crystal & symmetry & case & functional & remark & result & measured \\
\hline
BS & Fmm2 & - & CAM-B3LYP & - & calculated VBM–CBM gap 6.16 eV & BS (rhombohedral layered r-BS, R-3m): band gap = 3.1 eV (powder, 300 K, UV-visible absorption spectroscopy) \\
V2Cr2C3 & C2/m & - & MACE-MPA-0 (machine-learned potential) & - & formation enthalpy -0.36 eV/atom & - \\
Sr2Pt4AgSb3 & P-4m2 & -4.5% [001] uniaxial strain, lateral dimensions fixed & WC & - & calculated VBM–CBM gap 0.00 eV & - \\
Pt10AlGaAs2 & I4/mmm & - & HSEsol & - & bulk modulus K 244 GPa & - \\
Nb2MoAu2 & I4/mmm & - & PBEsol & without LO-TO splitting & highest-frequency Γ mode without LO–TO splitting 252 cm-1 & - \\
SnS2 & Fd-3m & at 3 GPa & r2SCAN & - & cell volume per atom 22.3 Å^3/atom & - \\
MnB2GeO6 & R-3 & FM state & r2SCAN & - & largest local magnetic moment (spin contribution) 4.469 Bohr magnetons & - \\
NpSn3 & P4/mmm & under biaxial strain of +1% in the (100) plane & PBEsol & - & near-Fermi-level density of states (DOS, window half-width ≈ 0.4 eV) 1.782 states/eV per atom; largest local magnetic moment (spin contribution) 3.679 Bohr magnetons; energy relative to the unstrained structure 1.474 meV atom⁻¹; average in-plane stress (tensile positive) 1.060 GPa & unstrained NpSn3 (AuCu3 type, Pm-3m): ordered moment = 0.29 μB (for Np, from Mössbauer effect, not neutrons) \\